Calculated properties

MGGAC predicts that Au6MgPd (Fmmm) has an average DOS within approximately ±0.2 eV of the Fermi level of 0.288 states/eV per atom. PBEsol gives B4Ni (R-3m) an incompressibility of 262 GPa. r2SCAN gives ZnIn2GeN4 (Fmm2) an optical transition energy (median) of 6.153 eV. PET-MAD-S 1.6 (machine-learned potential) gives a (10-11) slab of platinum (Pt) (P63/mmc) (8.6 Å film) a surface energy σ of 1.5 J/m^2. When Pt (phase not stated) is measured, the mean surface energy is 2.28 J/m² (at melting point). MACE-MPA-0 (machine-learned potential) predicts that the (10-10) CrGeTa surface (P-62m) (11.6 Å film) has a surface energy σ of 2.1 J/m^2. r2SCAN gives HfTe4 (C2/c) an average DOS within approximately ±0.4 eV of the Fermi level of 0.196 states/eV per atom. r2SCAN predicts that GaNaO4Zn2 (I-42m) has a hole effective mass (harmonic mean over directions) of 0.799 m_e. PBEsol+DMFT gives the neutral N vacancy (site 2 of 3) in GaMg2MnN4 (Pmn21) (32-atom cell) a highest long-lived on-site d-electron moment in the paramagnetic (PM) phase of 2.885 μB and a largest equal-time local magnetic moment of any d shell of 3.159 μB. PBEsol predicts that a film, in (001) orientation, of AuHf2Pt (about 13 Å thick (on the ordered crystal's own axes)) has an average DOS within approximately ±0.2 eV of the Fermi level of 0.699 states/eV per atom. PBEsol gives the (110) ordered NbW0.5Mo0.5 surface (Fm-3m) (6.8 Å film) a surface energy σ of 3.0 J/m^2. HSE06 gives the (11-20) surface of LaAuZnAs2 (P3m1) (6.5 Å film) a calculated energy gap of 0.9 eV. rVV10 gives F6InScSn (P3) a formation enthalpy of -3.0 eV/atom. r2SCAN gives the (110) surface of Ca2Nb2O7 (C2/m) (10.9 Å film) an ionisation energy of 6.9 eV. r2SCAN predicts that CsRbIrClBr5 (Imm2) has a mean atomic volume of 32 Å³ per atom. HSE06 predicts that CuGaSeTe (I212121) has an incompressibility of 57 GPa. BLYP predicts that a film, in (11-20) orientation, of AsCuSr (about 8 Å thick (on the ordered crystal's own axes), with P for the outermost As) has a CBM depth below vacuum of 2.2 eV. r2SCAN gives a neutral H interstitial defect in N3Ti2Zr (P-3m1) (48-atom cell) a largest displacement magnitude among host-lattice atoms of 0.132 angstrom. HSE06 predicts that the (10-10) Au2CuSc3Zn3 surface (P-62m) (18.2 Å film) (remark: doubtful: it includes the strain energy of another functional's geometry) has a surface energy σ of 1.6 J/m^2. HISS gives the (010) AgBa2In2 surface (C2/m) (10.4 Å film) (remark: doubtful: it includes the strain energy of another functional's geometry) a surface energy σ of 0.6 J/m^2. optB86b-vdW gives the (11-20) P2SrZn2 surface (P-3m1) (8.1 Å film) a calculated energy gap of 1.1 eV. As measured, bulk P2SrZn2 (P-3m1) has a band gap of 1.7 eV (powder, diffuse reflectance). HSE06 predicts that neutral Ta on the Hf site (site 2 of 2) in a sheet of Hf3Se8Ta (36-atom cell) has a WF of 5.0 eV. r2SCAN gives the (100) ordered Cd0.5Hg0.5S surface (Pna21) (7.2 Å film) a surface energy σ of 0.3 J/m^2. r2SCAN gives a film, in (110) orientation, of CdLi2Sb (about 7 Å thick, with Mg for the outermost Cd) a WF of 3.7 eV. r2SCAN+D3(BJ) predicts that S3Se5Sn2TaTi (Pm) has an average DOS within approximately ±0.4 eV of the Fermi level of 0.214 states/eV per atom and a ΔH_mix relative to TiSn2TaS8 (P2/m) and TiSn2TaSe8 (P2/m) of -3.418 meV per atom.